formula; symmetry; case; theory; remark; result; expt.
Sr₂Pd₂Ag; P4/mbm, tetragonal; -; TM; doubtful; density of states within about 0.2 eV of the Fermi level 0.505 states/eV per atom; -
UPTe; I4/mmm, tetragonal; -; HISS; -; "density of states within about 0.2 eV of the Fermi level 0.217 states/eV per atom; spin polarisation near the Fermi level 10.86 %; largest spin moment on one atom 2.105 μB"; ordered moment 1.44 μB (for U, 4.2 K, neutron powder diffraction)
WNi₂; Immm, orthorhombic; -; DFT-r2SCAN; -; "density of states within about 0.2 eV of the Fermi level 0.562 states/eV per atom; mean Fermi velocity 4.398 10⁵ m/s"; -
Pt5Al; C2/m; (100) surface, 11.5 Å film; DFT-r2SCAN; -; density of states within about 0.2 eV of the Fermi level 0.764 states/eV per atom; -
hexagonal tantalum disilicide; -; -; DFT (LDA); -; density of states within about 0.2 eV of the Fermi level 0.330 states/eV per atom; -
TaMo₂; P4/mmm, tetragonal; (110) facet, thickness t = 6.7 Å; r2SCAN+SOC; -; density of states within about 0.2 eV of the Fermi level 1.079 states/eV per atom; -
Y₂CuTe; -; thin film exposing the (010) face, around 11 Å in thickness, indices relative to the ordered structure's axes, outermost Te exchanged for S; DFT-HSE06; -; density of states within about 0.2 eV of the Fermi level 0.531 states/eV per atom; -
Sc₃Rh₂Ag; P4/mmm, tetragonal; (110) facet, thickness t = 4.5 Å; DFT-PBEsol; doubtful; density of states within about 0.2 eV of the Fermi level 0.749 states/eV per atom; -
La6Te3SeS2; C2/m; (010) surface, 19.3 Å film; DFT-r2SCAN; -; density of states within about 0.2 eV of the Fermi level 0.582 states/eV per atom; -
Ca₂Ni₂Ge; -; thin film exposing the (100) face, ~9 Å thick, indexed on the ordered crystal's axes; HSE03; doubtful; density of states within about 0.2 eV of the Fermi level 0.498 states/eV per atom; -
Ti₄MoBi; C2/m, monoclinic; (110) facet, thickness t = 12.9 Å; DFT-HSE06; -; density of states within about 0.2 eV of the Fermi level 0.504 states/eV per atom; -
Nb₂Rh₅Pt₅; C2/m, monoclinic; (100) facet, thickness t = 10.4 Å; DFT-r2SCAN; -; density of states within about 0.2 eV of the Fermi level 1.046 states/eV per atom; -
Ti2Al; P63/mmc; (10-10) surface, 7.8 Å film; DFT-PBEsol; -; density of states within about 0.2 eV of the Fermi level 1.711 states/eV per atom; -
Fe₅Ni₇; C2/m, monoclinic; (100) facet, thickness t = 10.5 Å; DFT-HSE06; doubtful: the cells may be in different spin or electronic states, so their differences needn't come from the stated change; "density of states within about 0.2 eV of the Fermi level 0.196 states/eV per atom; spin polarisation near the Fermi level -4.59 %; largest spin moment on one atom 3.467 μB"; -
Mo₅Ir₄Ni; P4/mmm, tetragonal; (101) facet, thickness t = 10.8 Å; DFT-r2SCAN; -; density of states within about 0.2 eV of the Fermi level 0.794 states/eV per atom; -
Nb₃WMo₂; Imma, orthorhombic; (001) facet, thickness t = 13.6 Å; DFT-r2SCAN; -; density of states within about 0.2 eV of the Fermi level 0.832 states/eV per atom; -